First-principles data

cubic YSn₃ intermetallic (Fm-3m, cubic), on the lattice of YCd3 by rev-vdW-DF2 (remark: without LO-TO splitting) => highest-frequency Γ mode without LO–TO splitting 153 cm-1
trigonal Ge₃C (P3m1, trigonal) by PBE+D3(BJ) (remark: without LO-TO splitting) => highest-frequency Γ mode without LO–TO splitting 637 cm-1
rhombohedral SnMgPAs (R3m, rhombohedral) by PET-MAD-S 1.6 (machine-learned potential) (remark: without LO-TO splitting) => highest-frequency Γ mode without LO–TO splitting 331 cm-1
Fe2CoPt3Ni2 (Cmmm) by SevenNet-0 (machine-learned potential) (remark: without LO-TO splitting) => highest-frequency Γ mode without LO–TO splitting 226 cm-1
hcp Hf by PET-OMAD-S (machine-learned potential) (remark: without LO-TO splitting) => highest-frequency Γ mode without LO–TO splitting 116 cm-1
tetragonal Al₃PAs₂ (I-4m2, tetragonal) by PBE (remark: without LO-TO splitting) => highest-frequency Γ mode without LO–TO splitting 416 cm-1
FeSi-type RuSi by AM05 (remark: without LO-TO splitting) => highest-frequency Γ mode without LO–TO splitting 452 cm-1
orthorhombic GaTlSeTe (Fmmm, orthorhombic) by MACE-MPA-0 (machine-learned potential) (remark: without LO-TO splitting) => highest-frequency Γ mode without LO–TO splitting 233 cm-1
fluorite MgF₂ (Fm-3m, cubic), -3% uniaxial strain along [110], other dimensions held by rSCAN (remark: without LO-TO splitting) => highest-frequency Γ mode without LO–TO splitting 448 cm-1 [experiment: unstrained MgF2 (P42/mnm): highest zone-centre phonon = 515 cm⁻¹ (polarized Raman scattering at room temperature)]
rhombohedral ordered In₀.₆Al₀.₄P (R3m, rhombohedral) by PET-MAD-S 1.6 (machine-learned potential) (remark: without LO-TO splitting) => highest-frequency Γ mode without LO–TO splitting 457 cm-1
monoclinic Na₂TaNbAs₄ (sodium tantalum niobium arsenide) (C2/m, monoclinic) by PET-OMat-S (machine-learned potential) (remark: doubtful: it relaxed to a cell whose proportions differ from the given one's by over 8%; without LO-TO splitting) => highest-frequency Γ mode without LO–TO splitting 245 cm-1
rhombohedral ordered AlAs₀.₅Sb₀.₅ (R3m, rhombohedral), +2.4% shear strain between [0001] and [1-100] by PBEsol+D3(BJ) (remark: without LO-TO splitting) => highest-frequency Γ mode without LO–TO splitting 371 cm-1
cubic perovskite BaMoO3 (Pm-3m), +2% biaxial strain in the (110) plane by PBEsol (remark: without LO-TO splitting) => highest-frequency Γ mode without LO–TO splitting 552 cm-1
cubic perovskite TiBaO₃, -0.5% uniaxial strain along [110] by rigid-ion Morse (force field) (remark: without LO-TO splitting) => highest-frequency Γ mode without LO–TO splitting 649 cm-1 [experiment: unstrained TiBaO3 (P4mm): highest zone-centre phonon = 519 cm⁻¹ (polycrystal, Raman)]
trigonal Ba₂TiNbS₆ (barium titanium niobium sulfide) (P-3m1, trigonal) by SevenNet-0 (machine-learned potential) (remark: without LO-TO splitting) => highest-frequency Γ mode without LO–TO splitting 353 cm-1
tetragonal ordered Cd₀.₅Hg₀.₅Se (P-4m2, tetragonal), -4.5% biaxial strain in the (001) plane, other dimensions held by PBE (remark: without LO-TO splitting) => highest-frequency Γ mode without LO–TO splitting 195 cm-1
trigonal InGa₂As₃ (indium gallium arsenide) (P3m1, trigonal) by PBEsol (remark: without LO-TO splitting) => highest-frequency Γ mode without LO–TO splitting 253 cm-1
cubic PbTiO3 (Pm-3m), started as Pm-3m by PBEsol (remark: without LO-TO splitting) => highest-frequency Γ mode without LO–TO splitting 486 cm-1 [experiment: PbTiO3 (tetragonal perovskite, P4mm): highest zone-centre phonon = 626.8 cm⁻¹ (ceramic, 300 K, unpolarised Raman)]
rock-salt TiC by optB86b-vdW (remark: without LO-TO splitting) => highest-frequency Γ mode without LO–TO splitting 528 cm-1
trigonal In₄GaAl₃N₈ (indium gallium aluminum nitride) (P3m1, trigonal) by PET-OMAD-S (machine-learned potential) (remark: without LO-TO splitting) => highest-frequency Γ mode without LO–TO splitting 776 cm-1
orthorhombic AlGaNP (Pmm2, orthorhombic) by PBE (remark: without LO-TO splitting) => highest-frequency Γ mode without LO–TO splitting 549 cm-1
SnO₂ (tin oxide), freestanding sheet by r2SCAN (remark: without LO-TO splitting) => highest-frequency Γ mode without LO–TO splitting 561 cm-1
tetragonal Pb₂MgMoO₆ (lead magnesium molybdenum oxide) (I4/m, tetragonal) by PBE (remark: without LO-TO splitting) => highest-frequency Γ mode without LO–TO splitting 753 cm-1
hexagonal MoWS₂Te₂ (P-6m2, hexagonal), -4.5% uniaxial strain along [1-100] by rVV10 (remark: without LO-TO splitting) => highest-frequency Γ mode without LO–TO splitting 391 cm-1